Crystal	Symmetry	Case	Theory	Remark	Result	experimental value
AsSbSeTe2	R3m	2D sheet, 2 monolayers	HSE06@PBE	doubtful	conduction band minimum below the vacuum level 4.1 eV	-
cubic SrF2	Fm-3m	(110) surface, 6.1 Å film	PBEsol	-	calculated minimum direct energy gap 5.364 eV	-
Na2IrO3	C2/m	neutral O vacancy (site 2 of 2), 36-atom cell, from the pure elements	PBEsol	-	defect formation energy 3.4 eV	-
In3GaP4	P-43m	neutral In(Ga) defect, supercell of 32 atoms	PBE0@PBE	-	calculated largest eigenvalue gap in the neighborhood of the Fermi level 2.251 eV; calculated HOMO-LUMO gap 2.251 eV	In0.75Ga0.25P (P63mc): band gap 1.6 eV (nanostructure, 10 K, photoluminescence assigned to band-to-band emission)
TaGeSi	Cm	-	MACE-MPA-0 (machine-learned potential)	-	E_f -0.3 eV per atom	-
GaAlN2 (100) surface	Pmn2_1	film 4.8 angstroms in thickness	PBE	-	average nearest-neighbor distance ⟨dNN⟩ 1.850 Å; film thickness measured between the outermost atomic centers 3.260 Å; closest atom–atom distance 1.803 Å	-
LaSbTe	P4/nmm	neutral Vac(Te) defect, 24-atom cell, chemical potentials of the pure elements	PBEsol	-	defect formation energy 2.6 eV	-
HfNbCN	R3m	-	PBEsol	-	DOS within ~0.4 eV of EF 0.316 states/eV per atom	-
SnSi5 (11-20) surface	P3m1	4.0-Å-thick slab passivated with hydrogen	PBE0	-	conduction band minimum below the vacuum level 2.4 eV	-
La	-	(10-10) surface slab, thickness of about 10 Å, with substitution of the outermost La by Li	PBEsol	-	DOS within ~0.2 eV of EF 1.254 states/eV per atom	-
LiInO2	I4_1/amd	neutral Li(In) defect, 32-atom simulation cell, +1.2% equibiaxial strain parallel to (001)	PBEsol	-	total magnetic moment per cell 1.999 μB; highest spin magnetic moment among all atomic sites 0.190 μB	-
Pt2GeSi (100) surface	Pmma	film 9.8 angstroms in thickness	PBEsol	-	DOS within ~0.2 eV of EF 0.188 states/eV per atom	-